compound & space group & system & theory & remark & result & expt. \\
\hline
Y2Te3 & Fddd & - & r2SCAN+rVV10 & - & rms displacement at 298 K (Y, a) 0.105 Å; rms displacement at 298 K (Y, b) 0.105 Å; rms displacement at 298 K (Y, c) 0.101 Å; rms displacement at 298 K (Te, a) 0.103 Å; rms displacement at 298 K (Te, b) 0.105 Å; rms displacement at 298 K (Te, c) 0.104 Å & - \\
orthorhombic strontium platinum hydride Sr$_2$PtH$_6$ & No. 64 & - & r2SCAN & - & rms displacement along one axis at 298 K (Sr) 0.096 Å; rms displacement along one axis at 298 K (Pt) 0.106 Å; rms displacement along one axis at 298 K (H) 0.169 Å & - \\
orthorhombic calcium hafnium sulfide Ca$_2$HfS$_4$ & No. 65 & - & r2SCAN & - & energy of formation -2.18 eV per atom & - \\
orthorhombic manganese chromium oxide MnCrO$_4$ & No. 63 & at 600 K & r2SCAN+U & - & lattice thermal conductivity (a) 4.1 W/(m K); lattice thermal conductivity (b) 2.7 W/(m K); lattice thermal conductivity (c) 2.9 W/(m K) & - \\
tetragonal barium bismuth oxide Ba$_4$Bi$_2$O & No. 107 & conduction-band electrons & HSE06+SOC & - & Seebeck coefficient at 300 K (doping 1e+18 per cm³) -308 μV/K; Seebeck coefficient at 300 K (doping 1e+19 per cm³) -132 μV/K; Seebeck coefficient at 300 K (doping 1e+20 per cm³) -50 μV/K & - \\
Li4P2S6 & P-3m1 & electrons & r2SCAN+SOC & - & highest power factor over relaxation time (300 K) 15 ×10¹⁰ W/(m K² s); highest power factor over relaxation time (600 K) 38 ×10¹⁰ W/(m K² s); highest power factor over relaxation time (900 K) 53 ×10¹⁰ W/(m K² s) & - \\
C3H10Mn2N2Se2 & Cmc21 & - & r2SCAN+rVV10 & - & isochoric specific heat at 298 K 0.599 J/(g K) & - \\
orthorhombic iron chromium oxide FeCr$_2$O$_4$ & No. 63 & - & r2SCAN+U and HSE06 & has imaginary modes & electronic permittivity 5.39; refractive index 2.32; birefringence 0.069; reflectance below the gap 0.158; electronic polarisability 9.51 Å³ per formula unit; highest polar longitudinal frequency 712 cm-1 & FeCr2O4 (chromite, Fd-3m): refractive index 2.11 (visible, relative to air) \\
Ge2As2Te5 & P-3m1 & - & HSE06+SOC & - & undoped carriers of each sign (300 K) 8.5e+15 per cm³; undoped carriers of each sign (600 K) 1.6e+18 per cm³; undoped carriers of each sign (900 K) 1.4e+19 per cm³ & - \\
monoclinic calcium iron oxide Ca$_5$FeO$_6$ & No. 12 & - & HSE06 & - & electronic permittivity 3.55; refractive index 1.88; birefringence 0.006; reflectance below the gap 0.094; electronic polarisability 17.3 Å³ per formula unit & - \\
monoclinic calcium zinc arsenide CaZnAs & No. 12 & - & r2SCAN+SOC & The undoped crystal's own electrons and holes change the coefficient by 10 μV/K or more up to 10¹⁸ per cm³ at 600 K and up to 10¹⁹ at 900 K, and the second set's often at heavier doping and lower temperature too. Those values hang on the gap, and on giving electrons and holes the same relaxation time. r2SCAN usually makes a gap too narrow. HSE06 gives these bands a gap of 0.77 eV & undoped Seebeck coefficient (third, 300 K) 20 μV/K; undoped Seebeck coefficient (third, 600 K) -78 μV/K; undoped Seebeck coefficient (third, 900 K) -127 μV/K & - \\
hexagonal molybdenum telluride MoTe$_2$ & No. 187 & - & HSE06 & - & electronic permittivity 13.9; refractive index 3.73; birefringence 1.593; reflectance below the gap 0.333; electronic polarisability 15.4 Å³ per formula unit & MoTe2 (2H, P63/mmc): electronic permittivity 20.3 (in the basal plane, infrared reflectivity), refractive index 3.3 (at 1550 nm, along c, spectroscopic ellipsometry); MoTe2 (P63/mmc): size of the birefringence 1.54 (roughly, negative, for light of 1,550 nm, by spectroscopic ellipsometry, on exfoliated multilayer flakes) \\